Calculated properties

Li5NaSb2 [P3m1, no. 156] by PET-OMAD-S (machine-learned potential) => shear modulus (Hill average) 19.59 GPa, Young's modulus (Hill average) 46.94 GPa, highest zone-centre vibration of the computed cell 377.8 cm⁻¹, energy of mixing from Na3Sb and Li3Sb in the P63/mmc structure 15.94 meV/atom, Poisson's ratio (Hill average) 0.198, longitudinal speed of sound in a polycrystal 4.164 km/s
rorisite (CaFCl), -1.5% biaxial strain in the (001) plane by PET-OMat-S (machine-learned potential) => energy relative to the unstrained cell 1.629 meV/atom, mean in-plane stress, positive in tension -0.965 GPa
L12 Pt3Zn [Pm-3m] by PBEsol => density 18.56 g/cm³, mean distance to the nearest neighbour 2.740 Å, lattice constant a 3.875 Å, mean distance from the Zn site to its 12 nearest neighbours 2.740 Å [experimental value: a = 3.893 Å (AuCu3 I type (L1_2))]
L12 Al3Y by r2SCAN => electron-phonon coupling constant λ 0.253, electrons' mean free path at 300 K 18.39 nm
Al2CuRh [P4/mmm, no. 123] by MACE-MPA-0 (machine-learned potential) => lowest optical phonon at the zone centre (negative if imaginary) 105.0 cm⁻¹
rocksalt SnAs [Fm-3m, no. 225], at 1.5 GPa by PBEsol => lattice constant a 5.675 Å, density 7.036 g/cm³, mean distance to the nearest neighbour 2.838 Å, shortest distance from Sn to its first shell of neighbours 2.838 Å, longest distance from Sn to its first shell of neighbours 2.838 Å, change in volume -1.935 % [experimental value: SnAs (Fm-3m) at ambient pressure: a = 5.724 Å (powder X-ray diffraction)]
Sn4Sb3As [Pm-3m] by PBEsol => bulk modulus 62 GPa
K4I3Cl [Pm-3m, no. 221] by PBEsol (remark: doubtful: the cell and its end members may not have kept one structure) => energy of mixing from KCl and KI in the Fm-3m structure 33.56 meV/atom